Computed values

crystal  symmetry  case  method  remark  result  experiment
BaLa$_{2}$Ru  R3m  -  MACE-MPA-0 (machine-learned potential)  -  lowest optical phonon at the zone centre (negative if imaginary) 26.40 cm⁻¹  -
Li$_{2}$O (lithium oxide)  P4$_{2}$/mnm  -3.6% biaxial strain in the (110) plane, other dimensions held  PBEsol+D3(BJ)  -  theoretical band gap 3.28 eV  unstrained Li2O (Fm-3m): band gap 8.0 eV
MgPd$_{3}$Pt$_{2}$  P-3m1  -  r²SCAN  without LO-TO splitting  top optical phonon 261 cm⁻¹  -
Mg$_{2}$SnGeN$_{4}$  Pmn2$_{1}$  -1.5% uniaxial strain along [100], other dimensions held  r²SCAN+D3(BJ)-ATM  -  theoretical band gap 2.02 eV  -
Hf$_{2}$Zr$_{2}$VMoNi$_{2}$  I4mm  -  BEEF-vdW  doubtful  volume 17.5 Å³ per atom  -
RbK2LaBr6  R3, #146  cell parameters taken from RbK2LaI6  r²SCAN  -  mean distance to the nearest neighbour 3.161 Å; mean distance from the Br site to its 4 nearest neighbours 3.490 Å  -
InGa$_{2}$N$_{3}$  I-4m2  +1.5% uniaxial strain along [001]  GFN1-xTB (tight binding)  -  energy relative to the unstrained cell 0.798 meV/atom; uniaxial stress, positive in tension 1.184 GPa  -
A15 Nb3Pt  Pm-3n  -  PET-OMAD-S (machine-learned potential)  -  longitudinal speed of sound in a polycrystal 5.061 km/s; transverse speed of sound in a polycrystal 2.547 km/s; elastic Debye temperature 331.4 K  -
As$_{2}$Se$_{3}$ (arsenic triselenide)  P-3m1  -  LDA  -  theoretical band gap 0.26 eV  As2Se3 (amorphous): optical gap 1.8 eV (bulk glass)
NaK$_{3}$TiS$_{4}$  P-43m  -  LAK  doubtful  hole mass (harmonic mean over directions) 5.503 m_e  -
CdZn3S3Te  P3m1  -  Stillinger-Weber (force field)  without LO-TO splitting  top optical phonon 442 cm⁻¹  -
LaAg$_{2}$In$_{2}$  Fmmm  -  HSE  -  density of states within about 0.4 eV of the Fermi level 0.496 states/eV per atom  -
NdGeBi  Cmcm  -  SevenNet-l3i5 (machine-learned potential)  -  bulk modulus 55 GPa  -
Rb$_{2}$LuInI$_{6}$  Fm-3m  -  r²SCAN  -  mean electronic relative permittivity 3.793; long-wavelength refractive index (mean over directions) 1.948; birefringence (extraordinary less ordinary index) 0.000  -
H$_{2}$InBr$_{5}$  P1  -  rVV10  without LO-TO splitting  top optical phonon 2222 cm⁻¹  -
SrSc$_{2}$HfO$_{6}$  P-3m1  -  ωB97X  -  theoretical band gap 9.97 eV  -